With DFT (PBE), we obtain for TiTaC2 (#166) a volume per atom of 10.7 Å³/atom.
Calculations on Mn3Fe3SbP2 (#174) with MACE-MPA-0 (machine-learned potential) yield a volume per atom of 12.5 Å³/atom.
With PET-MAD-S 1.6 (machine-learned potential), we obtain for ScAlPAs (Pmn21) a volume per atom of 22.9 Å³/atom.
Calculations on Na2ZnGeO4 (#20) with DFT (PBEsol) yield a volume per atom of 13.5 Å³/atom. In the lab, Na2ZnGeO4 (Pc) shows a volume of 13.26 Å³/atom (diffraction).
Calculations on InGa2Al3PN5 (Cm) with SCAN yield a volume per atom of 13.0 Å³/atom.
With r2SCAN meta-GGA, we obtain for Sc3InO6 (Pc) a volume per atom of 11.7 Å³/atom.
Calculations on L12 FeNi3 with MEAM (force field) yield a volume per atom of 11.2 Å³/atom. Measurements on it find a volume of 11.14 Å³/atom (diffraction).
Calculations on HgTe (#119) with DFT (PBEsol) yield a volume per atom of 26.6 Å³/atom. In the lab, HgTe (F-43m) shows a volume of 33.70 Å³/atom (diffraction).
With DFT-LDA, we obtain for 3R-WS2 (#160) a volume per atom of 16.9 Å³/atom. Experiment gives it a volume of 17.74 Å³/atom (diffraction).
With GFN1-xTB (tight binding), we obtain for AlIn2Ga9N12 (#157) a volume per atom of 13.5 Å³/atom.
Calculations on NaSr2O6Cl (#225) with DFT (PBEsol) yield a volume per atom of 11.5 Å³/atom.
Calculations on MoTe4Br (#2) with PBE+D3(BJ) yield a volume per atom of 28.8 Å³/atom.